Computed values

compound & space group & case & theory & remark & result & experimental value \\
\hline
InSb3Te6 & R-3m & - & rev-vdW-DF2 & - & enthalpy of formation -0.2 eV/atom & - \\
ZrGeTe$_4$ & Cmc2$_1$, #36 & - & hybrid DFT (HSE06) & - & theoretical minimum direct band gap 0.74 eV; theoretical band-gap energy (incl. SOC) 0.51 eV & optical gap 0.5 eV (roughly, an indirect gap, at room temperature, from a Tauc plot, on bulk flakes) \\
Li$_2$CuCo$_2$O$_6$ & C2/m, #12 & neutral O vacancy defect, oxygen-rich environment & r2SCAN+U & - & formation energy 1.8 eV & - \\
GaAlP$_2$ & P$\bar{4}$m2, #115 & - & DFT (r2SCAN) & - & enthalpy of formation -0.6 eV/atom & - \\
Nd$_2$SiS & I4$_1$/amd, #141 & - & r2SCAN+rVV10 & - & mean atomic volume 26 Å³ per atom & - \\
DyS & P6$_3$/mmc, #194 & - & DFT (r2SCAN) & - & mean atomic volume 21 Å³ per atom & - \\
Sc$_{17}$TiB$_{36}$ & R$\bar{3}$m, #166 & - & DFT (r2SCAN) & - & shear modulus 207 GPa; elastic modulus (E) 462 GPa & - \\
Mo$_3$MnB$_4$ & Pm, #6 & - & DFT (r2SCAN) & - & bulk modulus 274 GPa & - \\
Cu2HgGeTe2Se2 & C2 & - & r2SCAN+rVV10 & - & bulk modulus 60 GPa & - \\
ZrCu$_6$Si$_2$ & P$\bar{3}$m1, #164 & - & DFT (r2SCAN) & - & mean atomic volume 13 Å³ per atom & - \\
YScSe$_3$ & Pnma, #62 & - & DFT (r2SCAN) & - & bulk modulus 67 GPa & - \\
Cu$_8$Au(BC$_4$N$_4$)$_7$(CN)$_4$ & P$\bar{4}$2m, #111 & - & DFT (r2SCAN) & - & enthalpy of formation 0.3 eV/atom & - \\
GdScO3 & Pnma & neutral O vacancy & DFT (r2SCAN) & - & total magnetic moment difference (cell with one vacancy minus perfect cell) 0.00 Bohr magnetons & - \\
YFeW$_2$O$_8$ & P$\bar{1}$, #2 & - & r2SCAN+U & the magnetic order is undecided & maximum local magnetic moment 3.40 Bohr magnetons; J$_s$ 0.25 T; min(E$_{non}$-FM) − E$_{FM}$ -16 meV per magnetic atom & - \\
Pr$_2$N & R$\bar{3}$m, #166 & - & r2SCAN+rVV10 & - & mass density 6.56 g cm⁻³; energy above the convex hull of competing phases 43 meV per atom; total DOS at the Fermi energy 0.37 per eV per atom & - \\
PbTi2O5 & Pmmn & - & r2SCAN (on a learned potential's structures, which DFT didn't relax again where its forces were small, with any size correction from that potential's own relaxations) & - & E$_m$ (Cu_i, lowest-barrier path) 0.143 eV & - \\
MnNb3O6 & C2/m & - & DFT (r2SCAN) & - & theoretical band gap E$_g$ 0.1 eV & - \\
chalcopyrite ZnGeP$_2$ & I$\bar{4}$2d, #122 & - & DD-RSH-CAM with spin-orbit coupling & - & theoretical excess of the smallest direct bandgap over the fundamental bandgap at the DD-RSH-CAM level 0.12 eV & - \\
Ho3CrO6 & R-3 & (21-34) surface & r2SCAN+rVV10 & 4f levels left out & semilocal electron affinity χ = E$_{vac}$ − E$_C$ 1.21 eV; ionization potential (semilocal DFT) 4.16 eV & - \\
CdC$_6$O$_4$N$_2$H$_2$ & P2$_1$/c, #14 & - & r2SCAN+rVV10 & - & mean atomic volume 11 Å³ per atom & volume 11.25 Å³/atom (298 K, diffraction) \\
PbLa$_2$Se$_4$ & I$\bar{4}$2d, #122 & - & hybrid DFT (HSE06) & - & theoretical minimum direct band gap 2.53 eV; theoretical band-gap energy (incl. SOC) 2.13 eV & PbLa2Se4 (I-43d): band gap 1.26 eV (p-type) \\
CaGe(BO3)2 & R-3 & - & a hybrid's calculation of manganese's light (HSE06 ΔSCF on r2SCAN+U's structure, scaled to measurement) & - & Mn²⁺ emission energy 2.391 eV & - \\
(100)-oriented Ru$_2$O$_5$ surface & C2/c, #15 & slab: large & the study of adsorption in BEEF-vdW (on RPBE's structures) & - & Bayesian error estimate σ for the adsorption energy of sulfur (BEEF-vdW) 0.33 eV & - \\
(114)-oriented La$_3$Ag$_4$Si$_4$ surface & Immm, #71 & - & RPBE & on (114), O next to Ag and La, H to La and Si & dissociative chemisorption energy of H$_2$O with fragments on neighbouring sites at the RPBE level -0.94 eV & - \\